r2SCAN predicts that Cu3O8Rh4 (space group C2/m) has an atomic volume of 12.4 Å³ per atom.

r2SCAN predicts that AuNiZr (space group I4mm) has a magnetic moment per atom of 0.00 μ_B/atom.

HSE06 predicts that LaFe2H7 (space group Pmma) has a theoretical electronic band gap of 0.00 eV.

HSE06 gives AgBaF6Li (space group I-4) a theoretical electronic band gap of 2.10 eV.

HSE06 gives epsilon-bismuth(III) oxide (space group Pccn) a theoretical electronic band gap of 3.32 eV. Experiment gives Bi2O3 (phase not stated) a band gap of 2.8 eV (n-type electrode).

r²SCAN+rVV10 gives CaMn2P2 (space group P-3m1) a theoretical Eg^dir of 1.05 eV.

PBE gives NbTaTi (space group I4mm) a magnetic moment per atom of 0.00 μ_B/atom.

r2SCAN predicts that GeMn2O6 (space group P-421m) has a site magnetic moment (max.) of 2.44 Bohr magnetons, a magnetization of 0.00 T and an E(lowest non-FM order) − E(FM) of -44 meV per magnetic atom.

r²SCAN+U gives Sr3Co3Te2O12 (space group R3) an atomic volume of 12.3 Å³ per atom.

r2SCAN predicts that Ti2Ni2Sn (space group P4/mbm) has a shear modulus μ of 72.6 GPa and an E-modulus of 189 GPa.

HSE06 gives O5Pb3Ti (space group P1) a theoretical electronic band gap of 3.53 eV.

r2SCAN gives Ba2MnO6Te (space group Fm-3m) a site magnetic moment (max.) of 4.13 Bohr magnetons, a magnetization of 0.00 T and an E(lowest non-FM order) − E(FM) of -52 meV per magnetic atom. When it is measured, the ordered moment is 4.34 μB (for Mn, 2.1 K, neutron powder diffraction).